DFT results

Crystal  Space group  Case  Theory  Remark  Result  experiment
RhCoVNb₅  Pmm2  -  LDA  doubtful: it includes the strain energy of another functional's geometry  ΔE_f -0.1 eV atom⁻¹  -
tetragonal strontium titanium trioxide  -  Mg substitutional on Ti (Mg_{Ti}), 1 of 8 replaced  MACE-MPA-0+D3(BJ) (machine-learned potential)  -  substitution energy 5.3 eV  -
RbCo2Se2  I4/mmm  (101) surface, 7.4 Å film  HSE06  doubtful  computed energy band gap 0.5 eV  -
Zr₃Fe₂Si₄  -  (010) film, about 8 Å thick, orientation given in the ordered crystal's axes, with manganese in place of the outermost iron  PBEsol  -  electron work function 4.4 eV  -
Ga₃InP₄  P4̄m2  neutral Ga antisite on the In site (Ga_{In}), supercell of 32 atoms  HSE06  -  computed maximum gap around the Fermi energy 2.151 eV; computed gap between the highest occupied and lowest unoccupied levels 2.151 eV  -
RuTaPb₂O₆  R3̄  -  r2SCAN+rVV10  -  average DOS within approximately ±0.4 eV of the Fermi level 0.279 states/eV per atom; spin polarisation near the Fermi level -88.36 %; maximum spin magnetic moment on a single atom 0.677 μB  -
Ba2AuAs  Immm  -  SOGGA11  -  volume 33 Å3/atom  -
AlHf₂N  R3̄m  neutral Hf vacancy (V_{Hf}), supercell of 28 atoms  optB86b-vdW  -  average DOS within approximately ±0.4 eV of the Fermi level 0.341 states/eV per atom  -
Ni₃Co₄ (110) surface  Immm  slab thickness = 8.0 Å  r²SCAN  -  magnetization M 1.4 μB per atom  -
Ag2GeS2Se  Cmc21  (100) surface, 5.9 Å film  HSE06  -  computed energy band gap 2.5 eV  -
Pu₄As₃P  Pm3̄m  -  r²SCAN  -  volume 25 Å3/atom  -
W3GeSi5  I4mm  (110) surface, 4.6 Å film  N12  -  computed energy band gap 0.0 eV  -
Ge₄SSe₃  Pc  neutral Se antisite on the S site (Se_{S}), supercell of 32 atoms  rVV10  -  computed maximum gap around the Fermi energy 0.947 eV; computed gap between the highest occupied and lowest unoccupied levels 0.947 eV  GeS0.25Se0.75 (alloy, Pnma): band gap 1.27 eV (nanostructure, diffuse reflectance)
NpI₃ (neptunium(III) iodide)  Cmcm  sheet, 3 ML  rVV10+SOC  -  EA 4.5 eV  -
AuZr₃C  Cmcm  -  r²SCAN  -  average DOS within approximately ±0.2 eV of the Fermi level 0.544 states/eV per atom  -
TiTa2Sb  P42/mmc  Mo substituting for Ti, 1 in 8  r²SCAN  -  average DOS within approximately ±0.4 eV of the Fermi level 0.837 states/eV per atom  -